HfMoN2 (space group P-6m2), shear strain of +1.5% between the [11-20] and [0001] directions by r2SCAN → N(E) within ~0.2 eV of E_F 0.243 states/eV per atom, mean magnitude of the group velocity on the Fermi surface 2.390 10⁵ m/s
WC-type NbN (space group P-6m2) by PW91 → N(E) within ~0.2 eV of E_F 0.116 states/eV per atom, ΔE relative to the B1 phase -173.7 meV atom⁻¹
SnGe (space group Imm2), +2.4% biaxial strain in the (100) plane, other dimensions held by PBEsol → N(E) within ~0.2 eV of E_F 0.129 states/eV per atom, strain energy per atom 10.90 meV atom⁻¹, average in-plane stress (tensile positive) 2.504 GPa
GaSbP2 (space group P3m1) by LDA → N(E) within ~0.2 eV of E_F 0.363 states/eV per atom
Ta3SnS8, 2D sheet, cell parameters taken from Ti3SnS8 by PBEsol (remark: doubtful) → N(E) within ~0.2 eV of E_F 0.503 states/eV per atom
IrPt3Si4 (space group Pm), uniaxial [001] strain of -3%, laterally clamped by PBEsol → N(E) within ~0.2 eV of E_F 0.210 states/eV per atom, strain energy per atom 15.26 meV atom⁻¹, σ (uniaxial, tension positive) -11.04 GPa
rhombohedral Sb (space group R-3m), biaxial ε_∥ = -0.75%, (10-10) plane by LDA (remark: doubtful: the k-mesh, or the interpolation on it, may be too coarse) → N(E) within ~0.2 eV of E_F 0.073 states/eV per atom
Co2RuSi (space group Fm-3m) by PBE → N(E) within ~0.2 eV of E_F 1.220 states/eV per atom, mean magnitude of the group velocity on the Fermi surface 2.396 10⁵ m/s, spin polarization P close to the Fermi level -53.13 %, highest spin magnetic moment among all atomic sites 1.383 μB
VMoN2 (space group P4/mmm), cell parameters taken from TiMoN2 by RPBE (remark: doubtful) → N(E) within ~0.2 eV of E_F 0.788 states/eV per atom, mean magnitude of the group velocity on the Fermi surface 3.610 10⁵ m/s, spin polarization P close to the Fermi level 13.59 %, highest spin magnetic moment among all atomic sites 1.340 μB
B2 RuGa (space group Pm-3m) by PBE → N(E) within ~0.2 eV of E_F 0.917 states/eV per atom, mean magnitude of the group velocity on the Fermi surface 4.716 10⁵ m/s
B2 CoAl (space group Pm-3m), at 1.5 GPa by PW91 → N(E) within ~0.2 eV of E_F 0.419 states/eV per atom, mean magnitude of the group velocity on the Fermi surface 2.852 10⁵ m/s, isotropically averaged Drude plasma energy 3.965 eV, direction-averaged ρλ 17.28 10⁻¹⁶ Ω m²
In3NPAs (space group P3m1), +4.5% biaxial strain in the (0001) plane by PBE → N(E) within ~0.2 eV of E_F 0.092 states/eV per atom, average in-plane stress (tensile positive) 4.494 GPa
Sr2N (space group R-3m), +1% uniaxial strain along [0001] by PBE → N(E) within ~0.2 eV of E_F 0.320 states/eV per atom, mean magnitude of the group velocity on the Fermi surface 4.673 10⁵ m/s, strain energy per atom 0.388 meV atom⁻¹, σ (uniaxial, tension positive) 0.411 GPa
SnCuO2 (space group P4mm) by LDA → N(E) within ~0.2 eV of E_F 0.464 states/eV per atom, mean magnitude of the group velocity on the Fermi surface 3.113 10⁵ m/s
NbMoCr2N2 (space group P4mm) by r2SCAN (remark: doubtful: the average over energy may be far from the value at the Fermi level itself, and can even change the other way) → N(E) within ~0.2 eV of E_F 0.386 states/eV per atom
B2 RhAl, pressure: 10 GPa by r2SCAN → N(E) within ~0.2 eV of E_F 0.218 states/eV per atom, mean magnitude of the group velocity on the Fermi surface 6.503 10⁵ m/s, T_m 3184 K; vs experiment: RhAl (Pm-3m) at ambient pressure: melting point = 2333 K (phase-diagram study by thermal analysis)
TiCrN2 (space group P-3m1), pressure: 15 GPa by LAK (remark: doubtful) → N(E) within ~0.2 eV of E_F 0.435 states/eV per atom, mean magnitude of the group velocity on the Fermi surface 2.553 10⁵ m/s
Ca2HfRuO6 (space group C2/m), cell parameters taken from Sr2HfRuO6 by TPSS → N(E) within ~0.2 eV of E_F 0.317 states/eV per atom, spin polarization P close to the Fermi level -99.99 %, highest spin magnetic moment among all atomic sites 1.423 μB
WPtS4 (space group P-6m2) by rVV10 → N(E) within ~0.2 eV of E_F 0.473 states/eV per atom
Si2CGe (space group P-4m2), biaxial ε_∥ = +2%, (001) plane by LDA (VWN) → N(E) within ~0.2 eV of E_F 0.149 states/eV per atom
HfW (space group P4/mmm), on the lattice of TiW by PBEsol → N(E) within ~0.2 eV of E_F 0.858 states/eV per atom, mean magnitude of the group velocity on the Fermi surface 5.748 10⁵ m/s
VSe2 (space group P-3m1) by r²SCAN+rVV10 (remark: not the ground state) → N(E) within ~0.2 eV of E_F 0.476 states/eV per atom, spin polarization P close to the Fermi level 82.20 %, highest spin magnetic moment among all atomic sites 1.328 μB
TlIn (space group R-3m) by r2SCAN → N(E) within ~0.2 eV of E_F 0.425 states/eV per atom, mean magnitude of the group velocity on the Fermi surface 12.82 10⁵ m/s
LaTiO2S (space group P4/mmm) by LAK → N(E) within ~0.2 eV of E_F 0.372 states/eV per atom